Experimentally, BaAlF5 (P21) has a volume of 13.47 Å³/atom (diffraction). Within DFT (r2SCAN), γ-BaAlF5 (space group P21) is found to have a volume of 13 Å^3/atom.
Within DFT (r2SCAN), Li4(OH)3Cl (space group No. 11) is found to have a volume of 11 Å^3/atom.